DFT results

formula & symmetry & case & experiment & functional & remark & result \\
\hline
Mg5S2Se3 & Imm2 & - & - & mBJ & - & reciprocal of the direction-averaged inverse hole effective mass 0.992 m_e \\
Ga3InNAs3 & Pm, No. 6 & biaxial ε∥ = +3%, (010) plane & - & DFT-PBEsol & - & calculated band gap 0.00 eV \\
ScLi2BS4 & I-4, No. 82 & same cell size and shape as Li2AlBS4 & - & DFT-HSE06 & without LO-TO splitting & ω_max(Γ) 663 cm^-1 \\
BaClBr & P4/nmm, No. 129 & same cell size and shape as SrClBr & - & DFT-r2SCAN & - & calculated band gap 5.20 eV \\
MoVF6 & R-3, No. 148 & uniaxially strained by +2.25% along [11-20] & - & DFT-PBEsol & - & softest optical mode frequency at q = 0 (negative if unstable) 97.82 cm^-1 \\
AuKC2 & P42/mmc, No. 131 & - & AuKC2 (P4/mmm): highest zone-centre phonon 1997 cm⁻¹ (powder, Raman) & DFT-HSE06 & without LO-TO splitting & ω_max(Γ) 2089 cm^-1 \\
PbNb2 & I4/mmm, No. 139 & - & - & DFT-r2SCAN & without LO-TO splitting & ω_max(Γ) 203 cm^-1 \\
YOF & P4/nmm & - & YOF (R-3m): band gap 7.2 eV (powder) & HISS & - & calculated band gap 5.21 eV \\
SnSi5 & I-4m2, No. 119 & uniaxially strained by +3% along [001], zero transverse strain & - & GW (G₀W₀@HSE06) & - & calculated direct gap Eg,dir 1.129 eV \\
ordered Rb2S0.5Te0.5 & R-3m, No. 166 & - & - & DFT-PBEsol & - & total (electronic + ionic) dielectric constant 6.5 \\
Ru2LiSi & Fm-3m, No. 225 & - & - & DFT-HSE06 & without LO-TO splitting & ω_max(Γ) 523 cm^-1 \\
gamma-GaSe & R3m, No. 160 & - & - & rVV10 & - & softest optical mode frequency at q = 0 (negative if unstable) 54.78 cm^-1 \\
RbBaAs & P63/mmc & - & - & PET-OMat-S (machine-learned potential) & - & softest optical mode frequency at q = 0 (negative if unstable) 43.62 cm^-1 \\
SnS & P63mc & - & SnS (Pnma): volume 24.31 Å³/atom (diffraction) & r2SCAN+rVV10+SOC & - & atomic volume 26.2 Å^3/atom \\
InLiHf2 & P4/mmm, No. 123 & - & - & rSCAN & - & DOS within ~0.2 eV of EF 0.434 states/eV per atom; ⟨vF⟩ 3.552 10⁵ m/s \\
Ga4CdP4Se & R3m, No. 160 & uniaxially strained by -1% along [0001] & - & MACE-MPA-0 (machine-learned potential) & - & strain energy 0.811 meV per atom; uniaxial stress (+ tensile, − compressive) -1.153 GPa \\
W5MoNb4Ta2 & I4/mmm, No. 139 & - & - & PET-OMAD-S (machine-learned potential) & - & atomic volume 16.5 Å^3/atom \\
Pb4CdSTe4 & R-3m & +3% uniaxial strain along [1-100] & - & r2SCAN0+SOC & - & calculated band gap 1.11 eV \\
moissanite-6H (SiC) & - & at 7.5 GPa & SiC (3C, F-43m) at ambient pressure: smallest direct gap 6.0 eV (298 K) & DFT-HSE06 & - & calculated direct gap Eg,dir 4.162 eV \\
CuGaAl & P4/nmm & - & - & PET-MAD-S 1.6 (machine-learned potential) & - & VRH shear modulus G 52.14 GPa; aggregate Young's modulus Y (VRH) 132.1 GPa; elastic modulus C11 172.1 GPa; elastic modulus C12 41.83 GPa; elastic modulus C13 69.31 GPa; elastic modulus C33 143.8 GPa \\
K2Sb2SSe3 & P1 & - & - & GAM & - & atomic volume 35.6 Å^3/atom \\
L12 InPt3 & - & - & - & vdW-DF3-opt1 & without LO-TO splitting & ω_max(Γ) 181 cm^-1 \\
Ca3HgZn2Te6 & P3m1 & - & - & DFT (LDA) & - & reciprocal of the direction-averaged inverse hole effective mass 0.201 m_e \\
W2Nb & Cmcm & +1.2% biaxial strain in the (100) plane & - & PET-OMAD-S (machine-learned potential) & - & softest optical mode frequency at q = 0 (negative if unstable) 119.2 cm^-1 \\